Simulation summary

At the DFT (PBE) level, cubic perovskite barium stannate shows a volume per atom of 15.1 Å³ per atom. Experimentally, it has a volume of 13.87 Å³/atom (diffraction). According to DFT (LDA), rhombohedral phosphorus triiodide in R-3 has a volume per atom of 32.4 Å³ per atom. According to PW91, rhombohedral YIn3N4 in R-3m has a volume per atom of 13.7 Å³ per atom. According to r2SCAN+rVV10, monoclinic Pb7S6Se in C2/m has a volume per atom of 26.6 Å³ per atom.